First-principles data

alpha-quartz SiO2 [P3221], -1.2% uniaxial strain along [0001]; HSE06@PBE; computed minimum direct band gap: 7.995 eV [observed: unstrained SiO2 (P42/mnm): optical gap 8.75 eV (single crystal, 290 K, optical absorption threshold)]
LaBiFe2O6 [R3, #146], +1% isotropic strain within the (0001) plane; GGA-PBE; computed minimum direct band gap: 0.850 eV [observed: unstrained LaBiFe2O6 (orthorhombic perovskite, Pnma): band gap 2.17 eV (ceramic, UV-Vis-NIR diffuse reflectance)]
SiC [P6_3mc, #186]; DFT-LDA; computed minimum direct band gap: 3.107 eV [observed: SiC (cubic, F-43m): smallest direct gap 6.0 eV (300 K)]
ordered Sn0.125Si0.875C [P3m1, #156], (0001) plane strained biaxially by +1.6%, remaining dimensions unchanged; HSE06@PBE; computed minimum direct band gap: 3.712 eV
Ge5HfN8 [R-3m, #166]; mBJ; computed minimum direct band gap: 2.110 eV
Sc2GaN3 [I4/mmm, #139], uniaxially strained by -3.6% along [001], zero transverse strain; GGA-PBE; computed minimum direct band gap: 0.416 eV
β-Li3AsO4, +1.2% strain applied along the [001] axis; GGA-PBEsol; computed minimum direct band gap: 4.337 eV
HfZr3O8 [Pmm2], +2% biaxial strain in the (100) plane; GGA-PBEsol; computed minimum direct band gap: 4.139 eV
β-Sn3N4; PBE0@PBE; computed minimum direct band gap: 1.974 eV [observed: Sn3N4 (γ, spinel, Fd-3m): band gap 1.6 eV (direct, approximate)]
Li2TaNbO6 [R-3], at 8 GPa; HSE06@PBE; computed minimum direct band gap: 5.051 eV
Y2Sc5InN8 [Cmmm], +1.5% shear strain between [010] and [001]; HSE06 hybrid DFT; computed minimum direct band gap: 1.474 eV
CO2 [C2, #5], -1.5% isotropic strain within the (001) plane; HSE06@PBE; computed minimum direct band gap: 10.24 eV
PbCdSSe [R3m, #160], (11-20) plane strained biaxially by +3%, remaining dimensions unchanged; GGA-PBEsol; computed minimum direct band gap: 0.834 eV
SrZrO2Se [P4/mmm, #123], constrained to the SrZrO2S lattice; GW (G₀W₀@PBEsol); computed minimum direct band gap: 3.119 eV
SiP, two-dimensional crystal, biaxially strained in plane by +1%; r2SCAN meta-GGA; computed minimum direct band gap: 2.056 eV
Mg3Hg3Se2Te4 [P3m1, #156], constrained to the Cd3Hg3Se2Te4 lattice; HSE06 hybrid DFT; computed minimum direct band gap: 0.857 eV
YAlO3 [R-3, #148], +1% isotropic strain within the (0001) plane; HSE06@PBE; computed minimum direct band gap: 6.628 eV
AlBN2 [P3m1], -1.5% biaxial strain in the (0001) plane; GGA-PBEsol; computed minimum direct band gap: 4.621 eV
ordered Hf0.5Zr0.5O2 [Pc, #7]; GGA-PBE; computed minimum direct band gap: 3.905 eV
ordered Cd0.5Hg0.5S [P-4m2, #115], -0.75% isotropic strain within the (001) plane; HSE06 hybrid DFT; computed minimum direct band gap: 0.924 eV
SnSi2GeO8 [P2]; SCAN; computed minimum direct band gap: 3.621 eV
SrAlS2F [P4/mmm, #123]; HSE06@PBE; computed minimum direct band gap: 1.820 eV
LiBaGaF6 [P-31c, #163], -0.5% strain applied along the [0001] axis; HSE06@PBE; computed minimum direct band gap: 8.401 eV
γ-GaSe, (0001) plane strained biaxially by +2.4%, remaining dimensions unchanged; HSE06@PBE; computed minimum direct band gap: 1.186 eV [observed: unstrained GaSe (R3m): band gap 2.0 eV]
PtSeTe, two-dimensional crystal; DFT-LDA; computed minimum direct band gap: 1.234 eV
Na2CdSiO4 [C222_1, #20]; WC; computed minimum direct band gap: 2.522 eV
InSnBr3 [Pnma]; HSE06 hybrid DFT; computed minimum direct band gap: 2.688 eV
ordered Sn0.75Si0.25O2 [Cmmm, #65], pressure: 15 GPa; DFT-LDA; computed minimum direct band gap: 1.666 eV
Ge2As2Te5 [P-3m1, #164]; HSEsol; computed minimum direct band gap: 0.658 eV
BaTiO3 [Amm2], at 9 GPa; GW (G₀W₀@LDA); computed minimum direct band gap: 3.815 eV [observed: BaTiO3 (tetragonal, P4mm) at ambient pressure: smallest direct gap 3.13 eV (single crystal, 298 K, from k^2 extrapolation, optical absorption edge)]
ZnSiN2 [R3m, #160]; DFT-LDA; computed minimum direct band gap: 0.684 eV
TlGaSeTe [Fmmm], -0.8% uniaxial strain along [100]; HSE06@PBE; computed minimum direct band gap: 0.625 eV